DFT results

[HSE06] RbCuHgF₆ (space group F4̄3m, cubic): average volume per atom = 16.3 A^3/atom
[vdW-DF-cx] TlSbO₂ (space group C2/c, monoclinic): average volume per atom = 20.0 A^3/atom
[r²SCAN+rVV10] Cs₂TiS₄ (space group C222₁, orthorhombic): average volume per atom = 28.4 A^3/atom
[r²SCAN+rVV10] CsNi₈Bi₈ (space group P422, tetragonal): average volume per atom = 23.8 A^3/atom
[r2SCAN] CrMnAs (space group P4/nmm): average volume per atom = 17.7 A^3/atom
[r²SCAN+rVV10] Cs₃As₇ (space group P2₁/m, monoclinic), non-spin-polarized: average volume per atom = 37.6 A^3/atom [experimental value: Cs3As7 (Pbca): volume = 36.98 Å³/atom (diffraction)]
[HSEsol] BiCuSCl₂ (space group Cmcm, orthorhombic): average volume per atom = 21.2 A^3/atom [experimental value: volume = 21.81 Å³/atom (diffraction)]
[r2SCAN] Li₂CrN₂ (space group P3̄m1, trigonal): average volume per atom = 8.3 A^3/atom
[r²SCAN+D4] SCl₄ (space group I4̄3m, cubic): average volume per atom = 26.2 A^3/atom
[HSE06] Lu₂TeO₆ (space group P3̄1c, trigonal): average volume per atom = 13.1 A^3/atom
[r2SCAN] Y₂RuPd₃Si₄ (space group P4̄m2, tetragonal): average volume per atom = 16.7 A^3/atom
[PBE] ZrCuGe (space group Pnma, orthorhombic): average volume per atom = 16.4 A^3/atom
[r²SCAN+rVV10] KGeCl₃ (space group P2₁2₁2₁, orthorhombic): average volume per atom = 26.9 A^3/atom
[r²SCAN+rVV10] RbOsTaO₆ (space group Imma, orthorhombic): average volume per atom = 15.0 A^3/atom
[PBE] Nb₄Os₇Si₆ (space group Im3̄m, cubic): average volume per atom = 14.9 A^3/atom
[r²SCAN+rVV10] BeSbF₅ (space group Pnma, orthorhombic): average volume per atom = 14.1 A^3/atom